Computed values

- CaCeFe₂O₆ (R32), at 2 GPa: PBEsol cell length a 5.359 angstrom, c-axis lattice parameter 12.69 angstrom, theoretical density 6.124 g/cc, average nearest-neighbour interatomic distance 1.987 angstrom
- ordered Zr₀.₂₅Ti₀.₇₅Si (Pmm2), at 10 GPa: PBE cell length a 3.642 angstrom, unit cell dimension b 7.581 angstrom, c-axis lattice parameter 4.183 angstrom, theoretical density 4.991 g/cc, average nearest-neighbour interatomic distance 2.606 angstrom, shortest Si–neighbor distance in the first coordination shell 2.574 angstrom
- CuLa₂S₄ (I4/mmm): PBEsol cell length a 4.391 angstrom, c-axis lattice parameter 15.22 angstrom, theoretical density 5.314 g/cc, average nearest-neighbour interatomic distance 2.529 angstrom
- GeSi₁₁ (Cm): r2SCAN cell length a 14.34 angstrom, unit cell dimension b 3.844 angstrom, c-axis lattice parameter 9.197 angstrom, theoretical density 2.601 g/cc, average nearest-neighbour interatomic distance 2.353 angstrom, cell angle beta (conventional cell) 106.1 degrees
- CdCrO₄Zn (P4₃22): PBE+U cell length a 6.281 angstrom, c-axis lattice parameter 8.489 angstrom
- indium monotelluride (I4/mcm): PBEsol cell length a 8.332 angstrom, c-axis lattice parameter 7.051 angstrom, theoretical density 6.579 g/cc, average nearest-neighbour interatomic distance 2.998 angstrom, shortest Te–neighbor distance in the first coordination shell 2.828 angstrom, distance from Te to its farthest first-shell neighbor 2.828 angstrom; vs experiment: a = 8.437, c = 7.139 Å (TlSe type, tetragonal), density 6.29 g/cm³ (tetragonal)
- Mn₂PSbSe₆, two-dimensional (2D) nanosheet: PBEsol (remark: not the ground state) cell length a 6.390 angstrom, average nearest-neighbour interatomic distance 2.413 angstrom, geometric thickness (center to center of the outermost atoms) 3.554 angstrom
- O₆RuSr₂Ti (I4/m): PBE cell length a 5.573 angstrom, c-axis lattice parameter 7.919 angstrom, theoretical density 5.673 g/cc, average nearest-neighbour interatomic distance 2.111 angstrom
- FeNi (Fmmm), +1% uniaxial strain along [100]: PBEsol cell length a 4.967 angstrom, unit cell dimension b 6.986 angstrom, c-axis lattice parameter 10.00 angstrom, theoretical density 8.767 g/cc, average nearest-neighbour interatomic distance 2.452 angstrom, shortest Fe–neighbor distance in the first coordination shell 2.445 angstrom; vs experiment: unstrained FeNi (tetrataenite, P4/mmm): density 8.28 g/cm³
- Ge₂SbV (R3m), +3.6% biaxial strain in the (0001) plane: PBEsol cell length a 3.767 angstrom, c-axis lattice parameter 19.61 angstrom, theoretical density 6.573 g/cc, average nearest-neighbour interatomic distance 2.604 angstrom, shortest V–neighbor distance in the first coordination shell 2.551 angstrom, distance from V to its farthest first-shell neighbor 2.732 angstrom
- BGdS₃ (Pna2₁): PBE+U cell length a 7.304 angstrom, unit cell dimension b 6.159 angstrom, c-axis lattice parameter 8.810 angstrom
- MgO₂Sn (P4mm): PBE+D3(BJ) cell length a 3.865 angstrom, c-axis lattice parameter 4.578 angstrom, theoretical density 4.249 g/cc, average nearest-neighbour interatomic distance 2.055 angstrom, shortest O–neighbor distance in the first coordination shell 2.001 angstrom, distance from O to its farthest first-shell neighbor 2.220 angstrom
- γ-O₈P₂Zn₃ (P2₁/c), +2% uniaxial strain along [010]: PBEsol cell length a 5.008 angstrom, unit cell dimension b 8.615 angstrom, c-axis lattice parameter 8.605 angstrom, theoretical density 3.974 g/cc, average nearest-neighbour interatomic distance 1.637 angstrom, shortest Zn–neighbor distance in the first coordination shell 1.928 angstrom; vs experiment: unstrained O8P2Zn3 (monoclinic): density 4 g/cm³ (288 K)
- β-NaFeO2-type zinc germanium nitride, +1.5% biaxial strain in the (001) plane: PBEsol cell length a 5.526 angstrom, unit cell dimension b 6.505 angstrom, c-axis lattice parameter 5.149 angstrom, theoretical density 5.958 g/cc, average nearest-neighbour interatomic distance 1.914 angstrom, shortest Ge–neighbor distance in the first coordination shell 1.868 angstrom; vs experiment: ZnGeN2 (Pna21): a = 5.467, b = 6.446, c = 5.191 Å (powder XRD, on the paper's own axes)
- HfO₈Si₂Zr (I-4m2): PBE cell length a 6.666 angstrom, c-axis lattice parameter 6.030 angstrom, theoretical density 5.625 g/cc, average nearest-neighbour interatomic distance 1.730 angstrom, shortest O–neighbor distance in the first coordination shell 1.647 angstrom, distance from O to its farthest first-shell neighbor 1.648 angstrom
- Ge₂Si (C2/m): PBEsol cell length a 13.12 angstrom, unit cell dimension b 3.966 angstrom, c-axis lattice parameter 5.590 angstrom, theoretical density 4.375 g/cc, average nearest-neighbour interatomic distance 2.389 angstrom, cell angle beta (conventional cell) 115.2 degrees